Computed values

Calculations on BiPO4 (P21/m) with DFT (r2SCAN) yield a modulus of elasticity in shear of 37 GPa and a Young modulus of 92 GPa.
With r2SCAN+rVV10, we obtain for Mn3SeS2 (No. 189) a calculated minimum direct band gap of 1.53 eV.
With DFT (r2SCAN), we obtain for Ti3MnOs3Ir intermetallic (No. 166) a crystal density of 13.86 g/cm3, a cohesive energy per atom of 6.77 eV atom⁻¹ and a Fermi-level density of states of 0.30 per eV per atom.
With DFT (r2SCAN), we obtain for InMo6S8 (indium molybdenum sulfide) (No. 148) a crystal density of 5.65 g/cm3, a formation energy with respect to competing phases of 13 meV/atom, a cohesive energy per atom of 4.76 eV atom⁻¹ and a Fermi-level density of states of 0.48 per eV per atom.
Calculations on Cs2ThF6 (cesium thorium fluoride) (No. 162) with hybrid DFT (HSE06) yield a calculated minimum direct band gap of 8.18 eV, a crystal density of 4.31 g/cm3 and a formation energy with respect to competing phases of 52 meV/atom.
Calculations on LiEuCl3 (R3c) with the Hubbard-I limit (on PBEsol, with multiplets scaled to measurement) yield a valency of the f-element ion within the Hubbard-I approximation of 2.
Calculations on Cs2Rb2KF5 (P42/m) with DFT (PBEsol) yield a crystal density of 4.09 g/cm3.
Calculations on CsK2LiSn4 intermetallic (No. 63) with DFT (r2SCAN) yield a ΔH_f of -0.39 eV atom⁻¹.
With DFT (r2SCAN), we obtain for K2WO4 (potassium tungsten oxide) (No. 12) a crystal density of 4.24 g/cm3, a formation energy with respect to competing phases of -105 meV/atom and a cohesive energy per atom of 5.38 eV atom⁻¹. In experiments on it, the density is 4.208 g/cm³ (monoclinic).
With DFT (r2SCAN), we obtain for full-Heusler Rh2FeSn (No. 225) a net spin moment of 0.00 Bohr magnetons per atom. In the lab, Rh2FeSn (I4/mmm) shows a saturation moment per atom of 0.925 μB.
With DFT (r2SCAN), we obtain for La7Ni2B4C7 (No. 139) a crystal density of 6.16 g/cm3, a cohesive energy per atom of 6.13 eV atom⁻¹ and a Fermi-level density of states of 0.29 per eV per atom.
With DFT (r2SCAN), we obtain for Y3Mn5O12 (yttrium manganese oxide) (No. 6) a crystal density of 5.16 g/cm3, a formation energy with respect to competing phases of 38 meV/atom and a cohesive energy per atom of 5.89 eV atom⁻¹.